LiMnI4 (P2/m) by HSEsol -> net magnetization 0.67 μB/atom
AuDyPd4 (#216) by HISS (remark: doubtful: the cell isn't fully relaxed) -> net magnetization 0.95 μB/atom
Au3Ni2Sr (#191) by DFT-r2SCAN -> net magnetization 0.08 μB/atom
GdHS (#129), at 4 GPa by DFT-r2SCAN -> net magnetization 2.33 μB/atom
Co2Fe3Ni6Pd (#6) by WC -> net magnetization 1.25 μB/atom
LaMnPtGe2 (I-4m2) by DFT-PBEsol -> net magnetization 0.00 μB/atom
Ni7Rh (#225), -0.8% biaxial strain in the (001) plane by PBEsol+SOC -> net magnetization 0.65 μB/atom
CsErTe2 (R-3m) by DFT-PBEsol -> net magnetization 0.70 μB/atom
Au4MnTe4 (I-42m) by DFT-r2SCAN -> net magnetization 0.45 μB/atom
FeCo2Ga4 (I4/mmm) by DFT-r2SCAN (remark: doubtful) -> net magnetization 0.04 μB/atom
Co2Cr (#8), at 8 GPa by DFT-PBEsol -> net magnetization 0.10 μB/atom
MnFeCo3Ni2Pd (P-1) by DFT-PBEsol -> net magnetization 1.47 μB/atom
InPd2Pr (#225) by PBEsol+SOC -> net magnetization 0.51 μB/atom
AlLa3MnS7 (#173), spins alternating (0001) planes by HSE12 -> net magnetization 0.00 μB/atom
Co6MoPt (#123) by DFT (LDA) -> net magnetization 0.63 μB/atom
F6Re (#148), at 2 GPa by r²SCAN+D3(BJ) -> net magnetization 0.14 μB/atom
RbCrSnSe4 (P1), P1 order with 67% unlike pairs by DFT-r2SCAN -> net magnetization 0.43 μB/atom
CoCuO4 (#109), at 4 GPa by DFT-r2SCAN -> net magnetization 0.33 μB/atom
GaMnRu2 (#166) by DFT-PBEsol -> net magnetization 0.00 μB/atom
Ag2MnSiS4 (I-42m), spins up-up-down by DFT-r2SCAN -> net magnetization 0.21 μB/atom
AlCrGaInO6 (#146), spins parallel by PBEsol+U -> net magnetization 0.30 μB/atom
CrS2, sheet by DFT-PBEsol (remark: not the ground state) -> net magnetization 0.68 μB/atom
AlFeNi2 (#225) by r²SCAN+SOC -> net magnetization 0.91 μB/atom
Co6Ge6V (#191), on the lattice of HfCo6Ge6 by optB86b-vdW -> net magnetization 0.13 μB/atom
Ca2Cl2CoO2 (#139) by r²SCAN+rVV10 -> net magnetization 0.37 μB/atom
Zr2FeIr2CoAl2 (P-4m2), +1.5% uniaxial strain along [001] by DFT-r2SCAN (remark: doubtful: the cells may be in different spin or electronic states, so their differences needn't come from the stated change) -> net magnetization 0.08 μB/atom
FePt3 (Cmcm), on the lattice of FeIr3 by DFT-PBEsol -> net magnetization 0.00 μB/atom [expt.: unstrained FePt3 (disordered, Fm-3m): saturation moment per atom 1 μB (disordered by plastic deformation, 24.9 at.% Fe)]
CoLiNaS2 (#8) by DFT-r2SCAN -> net magnetization 0.00 μB/atom
Ba2Co3Sb2O2 (I4/mmm) by rMS-RPBEl (remark: doubtful) -> net magnetization 0.21 μB/atom
Al2Fe2Ir2MnTi (#115), P-4m2 order with 67% unlike pairs by DFT-r2SCAN (remark: doubtful: the cells may be in different spin or electronic states, so their differences needn't come from the stated change) -> net magnetization 0.90 μB/atom
NiO3Ti (#155), -4.5% biaxial strain in the (0001) plane by DFT-r2SCAN (remark: not the ground state) -> net magnetization 0.40 μB/atom [expt.: unstrained NiO3Ti (R-3): saturation moment per atom 0.446 μB (in a saturating field, 1.5 K, pulsed-field magnetisation)]
F6GeK2Mn (#148), +2% biaxial strain in the (0001) plane by mBJ -> net magnetization 0.50 μB/atom